DFT results

Measurements on NbO2 (I41/a) find a thermal conductivity of 3 W/(m K) (film, 68 nm, in the basal plane, 295 K, time-domain thermoreflectance) and a thermal conductivity of 2.9 W/(m K) (film, 52 nm, along c, 295 K, time-domain thermoreflectance). Within r2SCAN, NbO₂ (niobium dioxide) in C2 (calculated at 300 K) (remark: metallic, and in good metals electrons carry most of the heat; the lattice part leaves out scattering by electrons, so may be too high) is found to have a lattice thermal conductivity along the a axis of 6.1 W/(m K), a b-direction phonon thermal conductivity kph of 6.6 W/(m K) and a c-axis phonon thermal conductivity kph of 5.2 W/(m K).
Ba₄Mn₃ZrO₁₂ in R3̄m was studied in r2SCAN+U (remark: without LO-TO splitting), where its highest phonon wavenumber at q = 0 (without LO–TO splitting) equals 791 cm^-1.
Conduction-band electrons in SrAgAlF₆ in P3̄1c was studied in r2SCAN with spin–orbit coupling, where its thermopower at 600 K for a doping level of 1e+18 cm⁻³ equals -516 μV/K, its thermopower at 600 K for a doping level of 1e+19 cm⁻³ equals -319 μV/K and its thermopower at 600 K for a doping level of 1e+20 cm⁻³ equals -143 μV/K.
ZnAl₂Te₃Se in P1 was studied in r2SCAN and r2SCAN+rVV10, where its maximum Pockels coefficient r_max equals 3.89 pm/V, its maximum n³r equals 72.2 pm/V and its largest electro-optic n³r normalised to the permittivity along the field equals 7.63 pm/V.
MnAlSi in I4mm (calculated at 300 K) was studied in r2SCAN, where its single-grain lattice thermal conductivity κl (a axis, 100 nm grain) equals 25 W/(m K), its intragrain lattice thermal conductivity along b for a grain size of 100 nm equals 25 W/(m K) and its lattice contribution to the thermal conductivity along c within one grain of size 100 nm equals 23 W/(m K).
Tm 3d in RbTmO₂ in R3̄m (reference: thulium, in space group 194) was studied in r2SCAN, where its core-level shift equals -1.01 eV, its initial-state shift equals -3.76 eV and its screening contribution to ΔEB equals 2.75 eV.
Within r2SCAN+rVV10, CaSn₂N₂ in R3̄m is found to have a root-mean-square displacement of Ca along one axis at 298 K of 0.080 Å, a root-mean-square displacement of Sn along one axis at 298 K of 0.083 Å and a root-mean-square displacement of N along one axis at 298 K of 0.085 Å.
SrLaCuTe₂Se in Cmcm was studied in r2SCAN+rVV10, where its root-mean-square displacement of Sr along one axis at 0 K equals 0.049 Å, its root-mean-square displacement of La along one axis at 0 K equals 0.037 Å, its root-mean-square displacement of Cu along one axis at 0 K equals 0.058 Å, its root-mean-square displacement of Te along one axis at 0 K equals 0.040 Å and its root-mean-square displacement of Se along one axis at 0 K equals 0.043 Å.